## cubic Cu₁₅Ag₈Eu₆ (space group No. 225)
PBE+U results
magnetic moment: 1.54 μB/atom

## hexagonal FeI₃O₉ (space group No. 173)
PBEsol+U results
remark: not the ground state
magnetic moment: 0.38 μB/atom

## orthorhombic NiMnCl₄ (space group No. 65)
PBEsol+U results
magnetic moment: 0.50 μB/atom

## NaV2O5 (space group Pmmn), started as Pmn21
GGA-PBE results
magnetic moment: 0.12 μB/atom

## rhombohedral MnPSe₃ (space group No. 148), at 4 GPa
HSE results
magnetic moment: 0.00 μB/atom

## cubic Fe₄BaSb₁₂ (space group No. 204)
RPBE results
magnetic moment: 0.11 μB/atom

## RbMoIn2F6 (space group Fm-3m)
GGA-PBEsol results
magnetic moment: 0.30 μB/atom

## V6Ag3O13 (space group C2/m)
r²SCAN results
magnetic moment: 0.32 μB/atom

## orthorhombic SnZrCo₂H₆ (space group No. 38), +1.6% biaxial strain in the (001) plane, other dimensions held
GGA-PBEsol results
magnetic moment: 0.05 μB/atom

## CdCr2O4 (space group Fd-3m), on the lattice of CoCr2O4
DFT-LDA results
magnetic moment: 0.86 μB/atom

## rhombohedral CrAgSe₂ (space group No. 160), -0.5% biaxial strain in the (0001) plane
PBE+U results
magnetic moment: 0.75 μB/atom
lab value: unstrained CrAgSe2 (hexagonal delafossite-type, polar R3m): saturation moment per atom 0.7 μB (single crystal, in a saturating field, pulsed-field magnetization)

## cubic Fe₃Ge (space group No. 225)
MS2 results
magnetic moment: 1.54 μB/atom
lab value: saturation moment per atom 1.323 μB (saturation magnetisation)

## Ni (space group Fm-3m)
LDA (VWN) results
magnetic moment: 0.62 μB/atom
lab value: saturation moment per atom 0.61 μB (fcc, 298 K)

## rhombohedral MoCr₄N₅ (space group No. 166)
r²SCAN results
magnetic moment: 1.15 μB/atom

## orthorhombic TiTaO₄ (space group No. 65)
GGA-PBEsol results
magnetic moment: 0.10 μB/atom

## tetragonal TaCrO₄ (space group No. 109), +2.4% biaxial strain in the (110) plane
GGA-PBEsol results
magnetic moment: 0.50 μB/atom

## monoclinic V₃AgO₂F₆ (space group No. 14)
r²SCAN results
magnetic moment: 0.50 μB/atom

## Co4B3 (space group C2/c)
GGA-PBEsol results
magnetic moment: 0.13 μB/atom

## orthorhombic FeRu (space group No. 65)
DFT-LDA results
magnetic moment: 1.33 μB/atom

## tetragonal V₂NdPbO₅ (space group No. 123)
GGA-PBEsol results
remark: doubtful: the cells may be in different spin or electronic states, so their differences needn't come from the stated change
magnetic moment: 0.51 μB/atom

## cubic IrCaBa₂O₆ (space group No. 225), +2.4% uniaxial strain along [001], other dimensions held
GGA-PBE results
remark: not the ground state
magnetic moment: 0.29 μB/atom

## cubic EuTe (space group No. 225), +1% uniaxial strain along [111]
GGA-PBE results
magnetic moment: 3.49 μB/atom

## stannite CoCu₂SiS₄, +0.8% biaxial strain in the (001) plane
GGA-PBEsol results
magnetic moment: 0.00 μB/atom

## Sr4Fe2In2O9 (space group Fmmm)
PBE+U results
magnetic moment: 0.00 μB/atom